Computed values

Pb₄C₂SiGe in Pm, 1/1 superlattice; optB88-vdW; density of states within about 0.4 eV of the Fermi level 0.251 states/eV per atom
anatase HfO₂ in I4₁/amd; DFT-LDA; volume 13.5 Å³/atom [lab value: HfO2 (P21/c): volume = 11.53 Å³/atom (diffraction)]
CdLiB₂ in P3̄m1, 2/2 superlattice; DFT (PBEsol); theoretical band gap 0.00 eV
ZrHfSe₂Te₂ in Pm; PBE+D3(BJ); density of states within about 0.4 eV of the Fermi level 0.238 states/eV per atom
SnRbBr₃ in Pm3̄m; DFT-LDA; volume 36.5 Å³/atom
Al2AsP in P3m1, 3 + 3 superlattice; DFT (PBEsol); density 3.064 g/cm³; mean distance to the nearest neighbour 2.399 Å; lattice constant a 3.942 Å; lattice constant c 19.32 Å; mean distance from P to its 4 nearest neighbours 2.391 Å; mean distance from As to its 4 nearest neighbours 2.438 Å
NbTiCN in P3m1; PET-OMAD-S (machine-learned potential); shear modulus (Hill average) 134.7 GPa; Young's modulus (Hill average) 345.2 GPa; elastic constant C11 492.2 GPa; elastic constant C12 173.1 GPa; elastic constant C13 124.1 GPa; elastic constant C33 539.8 GPa [lab value: NbTiCN (alloy, Fm-3m): Young's modulus = 460 GPa (sound velocity)]
cubic SnBaO₃; rigid-ion Morse (force field); volume 14.0 Å³/atom [lab value: volume = 13.87 Å³/atom (diffraction)]
Ga2TeSe, sheet, two layers, parallel, Te over a hollow; rev-vdW-DF2 (remark: doubtful); ionization potential 5.68 eV
Mo₂NbTaS₈ in Pm, 1/1 superlattice; optB88-vdW; density of states within about 0.4 eV of the Fermi level 0.521 states/eV per atom
Al₂GaInSc₂N₆ in P4mm, 1/1 superlattice; DFT (PBEsol); electron effective mass 0.26 m_e
WSeTe, sheet, two layers, parallel, Te over a hollow; vdW-DF (remark: doubtful); electron affinity 4.71 eV
GaInSSe, two-dimensional (2D) nanosheet, untwisted bilayer, S facing a hollow of the other layer; vdW-DF2 (remark: doubtful); electron affinity 4.38 eV
Zn2SeTe in Pmn21; DFT (PBEsol); formation energy -0.51 eV/atom
MoTe2, sheet, two layers, turned 180°, Te over Te; DFT-LDA; ionization potential 5.09 eV
YLaH₂O₄ in P1̄, 2/2 superlattice; r2SCAN meta-GGA; electron effective mass 0.60 m_e
Ni₂GeSi in P2₁/m; DFT-LDA (remark: doubtful: it includes the strain energy of another functional's geometry); formation energy -0.47 eV/atom
InSe, two-dimensional (2D) nanosheet, bilayer, one layer rotated by 180°, Se at the hollow site; HSEsol; electron affinity 4.48 eV
SnZrS₂Se₂ in C2, 1/1 superlattice; DFT-LDA (remark: doubtful); hole mass (harmonic mean over directions) 1.155 m_e
Sb₂Se₂Te, two-dimensional (2D) nanosheet; SevenNet-l3i5+D3(BJ) (machine-learned potential); formation energy -0.17 eV/atom
ZrWN2 in P-6m2, 2 + 2 superlattice; SevenNet-l3i5 (machine-learned potential); formation energy -0.73 eV/atom
Zr₂SO in P6̄m2; r2SCAN meta-GGA; volume 15.0 Å³/atom
Bi₄O₄TeS in P4/mmm, 1/1 superlattice; DFT (PBE); formation energy -0.92 eV/atom
HfCeO₄ in P4/nmm, 2/2 superlattice; DFT (PBEsol); volume 11.9 Å³/atom